First-principles data

Formula & Symmetry & Case & Functional & Remark & Result & experiment \\
\hline
SrLaO$_2$(O$_2$) & Amm2 & - & r2SCAN+rVV10 & - & volume 16.4 Å³/atom & - \\
Hg$_2$InBi$_5$ & Cm & - & r2SCAN+rVV10 & - & energy of formation 0.11 eV/atom & - \\
CoCr3Te8 & C2/m & - & r2SCAN+rVV10 & - & exfoliation energy 27.8 meV/Å² & - \\
Sc$_2$TiN$_3$ & C2/m & - & DFT-r2SCAN & - & density 4.69 g/cm³; energy above competing phases 4 meV/atom; cohesive energy 6.62 eV/atom; states at Fermi level 0.24 per eV per atom & - \\
CdAlSbTe & Pmn2$_1$ & - & DFT-r2SCAN & - & density 5.05 g/cm³; energy above competing phases 8 meV/atom; cohesive energy 2.78 eV/atom & - \\
MgNiGe & Pnma & - & OFR2 & - & net moment 0.00 μB/atom & - \\
Fe$_3$Sn & P6$_3$/mmc & - & DFT-PBEsol & - & energy of formation 0.06 eV/atom & - \\
Mg$_{18}$Zn$_8$TiO$_{27}$ & R$\bar{3}$m & - & DFT-HSE06 & - & computed band gap 0.56 eV & - \\
YZrN2 & R-3m & dilute Sc solute & DFT-r2SCAN & - & heat of solution of Sc -3.02 eV; heat of solution of Sc at saturation 0.11 eV; change of volume by one atom of Sc -1.0 Å³ & - \\
Cu$_2$MnTe$_3$(001) slab & Pmmn & - & r2SCAN+rVV10 & - & work function 5.23 eV & - \\
Al8 Cu4 Tb1 & I4/mmm, #139 & - & DFT-r2SCAN & - & shear modulus 73 GPa; Young's modulus 181 GPa & - \\
wolframite-type GaTaO$_4$ & - & Sc$_{\mathrm{i}}$ & r2SCAN, against HSE06's band edges & - & defect's donor level, below the conduction-band bottom 0.38 eV; defect's acceptor level, above the valence-band top 4.76 eV; defect's deepest level, from the nearer band edge 1.07 eV & - \\
ordered W$_{0.5}$Mo$_{0.5}$ & Fd$\bar{3}$m & - & DFT-r2SCAN & - & shear modulus 142 GPa; Young's modulus 367 GPa & - \\
zinc-blende GaAs & F$\bar{4}$3m & Ge$_{\mathrm{As}}$ & r2SCAN, against HSE06's band edges & - & defect's acceptor level, above the valence-band top 0.12 eV; defect's deepest level, from the nearer band edge 0.12 eV & - \\
Pb$_5$S$_2$Br$_6$ & C2/m & - & r2SCAN+rVV10 & - & bulk modulus 23 GPa & - \\
NdCoH$_6$ & R$\bar{3}$m & - & r2SCAN+rVV10, without spin-orbit coupling, over all directions & - & mean electron mass 0.66 m_e & - \\
Hg$_2$InSb$_5$ & Cm & - & DFT-r2SCAN & - & net moment 0.00 μB/atom & - \\
Pb$_{31}$FeSe$_{32}$ & Pm$\bar{3}$m & - & r2SCAN+rVV10 & - & net moment 0.00 μB/atom & - \\
Ni$_{12}$CuGe$_3$ & P4/mmm & - & DFT-r2SCAN & - & mean energy of a set of vacancies 1.14 eV & - \\
ZnInAsTe & Pca2$_1$ & - & DFT-r2SCAN & - & energy of formation -0.47 eV/atom & - \\
rock-salt HfC & - & - & r2SCAN, Reuss's bound at 300 K & - & Reuss bulk modulus at 300 K by r2SCAN 238.6 GPa & bulk modulus 242 GPa (room-temperature experiment of Brown et al. 1966) \\
NaInS$_2$ & R$\bar{3}$m & - & DD-RSH-CAM with spin-orbit coupling & - & computed excess of the least direct gap over the band gap by DD-RSH-CAM 0.23 eV & - \\
PbSnTe$_2$ & P4/mmm & Cu$_{\mathrm{i}}$ & a hydrogen-like model (on r2SCAN+rVV10's band mass) & a hydrogen-like estimate & defect's donor level, below the conduction-band bottom 0.00 eV; defect's deepest level, from the nearer band edge 0.00 eV & - \\
ordered CdSiAs$_{1.5}$P$_{0.5}$ & C2 & - & DFT-HSE06 & - & computed least direct gap 1.74 eV & - \\